orthorhombic AgTlMnTe$_{2}$ (silver thallium manganese telluride) [F222, no. 22]; SevenNet-l3i5 (machine-learned potential); volume per atom 29.8 Å³/atom
orthorhombic ScMn$_{2}$B$_{6}$ (scandium manganese boride) [Immm, no. 71], collinear AFM, moments changing sign from one (110) plane to the next; MS1; DOS near E$_{F}$ (about ±0.4 eV) 0.322 states/eV per atom; max. atomic spin moment m$_{s}$ 1.515 Bohr magnetons
PtSi2O4 [P21/c], -2% uniaxial strain along [100]; r2SCAN+rVV10; elastic strain energy 4.540 meV/atom; axial stress under uniaxial loading (tensile positive) -6.757 GPa
monoclinic Au$_{2}$Co$_{2}$TeO$_{6}$ [C2/m, no. 12]; DFT-r2SCAN; minimum first-shell distance around Te 1.908 angstrom; distance from Te to its farthest first-shell neighbor 1.983 angstrom
monoclinic RbCr$_{5}$S$_{8}$ (rubidium chromium sulfide) [C2/m, no. 12], ε$_{biax}$ = +1.5% in the (001) plane, all other strains zero; DFT-PBEsol; max. atomic spin moment m$_{s}$ 2.668 Bohr magnetons; elastic strain energy 4.076 meV/atom; average in-plane normal stress (+ tensile, − compressive) 2.376 GPa
cubic Ru-Ga compound Ru$_{3}$Ga [Pm$\bar{3}$m, no. 221]; DFT-r2SCAN; theoretical density 11.23 g/cc; mean nearest-neighbor separation 2.691 angstrom; lattice parameter a 3.806 angstrom; average Ru-site bond length (12 nearest neighbors) 2.691 angstrom
tetragonal RbAlS$_{2}$ (rubidium aluminum sulfide) [P4$_{2}$/m, no. 84]; DFT-HSE06; E$_{form}$ -1.41 eV atom⁻¹
Hg2Mg5S7 [I-4m2]; DFT-r2SCAN (remark: without LO-TO splitting); highest phonon wavenumber at q = 0 (without LO–TO splitting) 407 1/cm
ordered Sn$_{0.5}$Ge$_{0.5}$Te$_{2}$, nanosheet; PBEsol+D3 (remark: doubtful); DOS near E$_{F}$ (about ±0.2 eV) 0.583 states/eV per atom
rhombohedral Mn-Fe-Sn compound MnFe$_{3}$Sn$_{4}$ [R3, no. 146]; DFT-PBEsol; magnetization M 0.76 μB/atom
tetragonal Cr$_{2}$FeGaN (chromium iron gallium nitride) [P4/mmm, no. 123]; DFT-PBEsol (remark: without LO-TO splitting); highest phonon wavenumber at q = 0 (without LO–TO splitting) 645 1/cm
PbCa2CuSi2O8 [P-3m1]; DFT-PBEsol; reflectance at 589 nm 13.19 %; refractive index n (λ = 589 nm) 2.127; optical extinction coefficient at a wavelength of 589 nm 0.149; refractive index n (λ = 193 nm) 2.277; optical extinction coefficient at a wavelength of 193 nm 1.375
rhombohedral YCuF$_{6}$ (yttrium copper fluoride) [R$\bar{3}$m, no. 166]; r2SCAN0; magnetization M 0.25 μB/atom
NiCu2Sn4 [R-3m], -4.5% biaxial strain in the (0001) plane, other dimensions held; MACE-MPA-0 (machine-learned potential); elastic strain energy 48.97 meV/atom; average in-plane normal stress (+ tensile, − compressive) -9.922 GPa
monoclinic C$_{2}$H$_{4}$N$_{4}$ [P2$_{1}$/c, no. 14], at a pressure of 1.5 GPa; r2SCAN+D3(BJ) (remark: without LO-TO splitting); highest phonon wavenumber at q = 0 (without LO–TO splitting) 3347 1/cm
BP [P63/mmc]; B1WC; theoretical bandgap 1.32 eV [measured: BP (F-43m): band gap 2.0 eV (300 K)]
C10H6S2 [P-1], at 1 GPa; HSE06+D3; m$_{e}$* 1.35 m0
cubic PbZrSe$_{3}$ (lead zirconium selenide) [Pm$\bar{3}$m, no. 221]; DFT-PBEsol; E$_{form}$ -0.67 eV atom⁻¹
spinel CdAl2O4 [Fd-3m], at 4 GPa; HSE06+BSE; refractive index n at 589 nm with electron-hole interaction 1.883
LaAg3Sb2 [P-3m1], +2.25% shear strain between [1-100] and [11-20]; SCAN; theoretical bandgap 0.00 eV
hexagonal Nb-Cu-Al compound NbCu$_{3}$Al$_{2}$ [P6$_{3}$/mmc, no. 194]; DFT-HSE06; DOS near E$_{F}$ (about ±0.4 eV) 0.273 states/eV per atom
cubic CsVBr$_{6}$ (cesium vanadium bromide) [F$\bar{4}$3m, no. 216]; DFT-PBEsol (remark: doubtful: the gap is so narrow that the bands may be inverted); m$_{e}$* 1.24 m0
trigonal Sn-Ag-Au-In compound SnAg$_{3}$Au$_{3}$In$_{5}$ [P3m1, no. 156]; DFT-PBEsol; theoretical bandgap 0.00 eV
Hf2FeIr2CoGa2 [P-4m2]; DFT (LDA); E$_{form}$ -0.67 eV atom⁻¹